Calculated properties

[GGA-PBEsol] Cu2S (I41/amd), +1.5% biaxial strain in the (001) plane: average volume per atom = 15.0 Å³ per atom; vs measured: unstrained Cu2S (P43212): volume 15.02 Å³/atom (diffraction)
[r²SCAN] GaSc5N6 (No. 187), +3% uniaxial strain along [0001]: a = 3.655 Å, c = 13.80 Å, density = 3.938 g/cm3, average nearest-neighbor distance = 2.110 Å, shortest N–neighbor distance in the first coordination shell = 2.110 Å, maximum first-shell bond length around nitrogen = 2.345 Å
[GGA-PBEsol] Mg4VN4 (No. 215), +2.4% biaxial strain in the (110) plane: density = 3.014 g/cm3, average nearest-neighbor distance = 2.059 Å, shortest N–neighbor distance in the first coordination shell = 1.986 Å, maximum first-shell bond length around nitrogen = 2.168 Å, strain perpendicular to the (110) plane = -1.557 %
[GGA-PBEsol] Fe2Ni (I4/mmm): average volume per atom = 10.9 Å³ per atom
[PET-OMat-S (machine-learned potential)] Ni3In2Sb2 (Cm), -1.5% biaxial strain in the (010) plane: energy relative to the unstrained structure = 3.693 meV/atom, direction-averaged in-plane stress σ_ip (positive for tension) = -2.232 GPa
[DFT-LDA] hcp Ru (P63/mmc), +1% biaxial strain in the (0001) plane: D(E) averaged from about 0.2 eV below to about 0.2 eV above E_F = 0.804 states/eV per atom, average v_F = 6.507 10⁵ m/s, energy relative to the unstrained structure = 6.155 meV/atom, direction-averaged in-plane stress σ_ip (positive for tension) = 7.228 GPa
[DFT-LDA] AsSbSe2Te (No. 10): average volume per atom = 26.0 Å³ per atom
[r²SCAN] In3GaN4 (P3m1): average volume per atom = 14.5 Å³ per atom
[GGA-PBEsol] ordered Hf0.5Zr0.5H2 (No. 123) (remark: doubtful: the cells may differ in a second way, such as a distortion that only some of them made, so their differences needn't come from the stated change): average volume per atom = 8.7 Å³ per atom
[DFT-LDA] BaAl2ZrO6 (No. 44) (remark: doubtful: it includes the strain energy of another functional's geometry): heat of formation = -3.32 eV atom⁻¹
[MACE-MPA-0 (machine-learned potential)] ordered In1.5Ga1.5NAs2 (No. 6): average volume per atom = 21.4 Å³ per atom
[GGA-PBEsol] Hg3STe2 (No. 156) (remark: doubtful): G_VRH = 12.18 GPa, modulus of elasticity (Hill average) = 33.48 GPa, elastic constant C11 = 62.64 GPa, elastic constant C12 = 36.11 GPa, elastic constant C13 = 31.34 GPa, elastic constant C33 = 76.39 GPa